We ran r2SCAN+D4 on CdP4 (P21/c) and found that its ΔHf is -0.14 eV/atom.
Experiment gives Rh (Fm-3m) a bulk modulus of 270.4 GPa (298 K, isothermal). We ran BEEF-vdW on rhodium metal and found that its B0 is 236 GPa.
We ran G₀W₀@r2SCAN on antifluorite sodium telluride (r2SCAN+rVV10 optimized structure) and found that its calculated E_gap is 3.98 eV.
In experiments on Cd (P63/mmc), the longitudinal speed of sound is 2.78 km/s (bulk (plate) velocity), the transverse speed of sound is 1.5 km/s (polycrystal, 293 K) and the Debye temperature is 209 K (compiled low-temperature limit). We ran SCAN on hcp Cd (P63/mmc) and found that its longitudinal sound speed cl is 3.14 km s⁻¹, its shear-wave speed is 1.69 km s⁻¹ and its TD is 192 K.